DFT results

compound; symmetry; case; theory; remark; result; measured
HfFeAs; P-62m, hexagonal; using the NbFeAs cell parameters; HSE; doubtful: it relaxed to a cell whose proportions differ from the given one's by over 8%; density of electronic states g(E) within roughly 0.2 eV on either side of the Fermi level 0.472 states/eV per atom; -
GeTl2S4; C2/m, monoclinic; -; mTASK; -; density of electronic states g(E) within roughly 0.2 eV on either side of the Fermi level 0.128 states/eV per atom; -
Y6In2O; Fm-3m, cubic; -; LAK; -; density of electronic states g(E) within roughly 0.2 eV on either side of the Fermi level 1.017 states/eV per atom; -
Ti4Mo; I4/m; +1.5% uniaxial strain along [100]; HSE; -; density of electronic states g(E) within roughly 0.2 eV on either side of the Fermi level 0.953 states/eV per atom; -
Lu2ZnNi2; Immm; -; MS-B86bl; -; density of electronic states g(E) within roughly 0.2 eV on either side of the Fermi level 0.564 states/eV per atom; -
MgTaPd6; P4/mmm, tetragonal; -; HISS; -; "density of electronic states g(E) within roughly 0.2 eV on either side of the Fermi level 0.171 states/eV per atom; G_VRH 84.53 GPa; Young's modulus E in the Hill approximation 217.4 GPa; c11 263.8 GPa; c12 128.5 GPa; c13 126.2 GPa"; -
Fe3Pt; Pm-3n, cubic; all spins aligned parallel; GGA-PBEsol; -; "density of electronic states g(E) within roughly 0.2 eV on either side of the Fermi level 0.951 states/eV per atom; DOS spin polarization near E_F -53.04 %; largest local spin magnetic moment μ_spin 2.660 Bohr magnetons"; Fe3Pt (Pm-3m): ordered moment 2.7 μB (for Fe)
Al5NAs2Sb2; R3m, rhombohedral; -; N12; -; density of electronic states g(E) within roughly 0.2 eV on either side of the Fermi level 0.140 states/eV per atom; -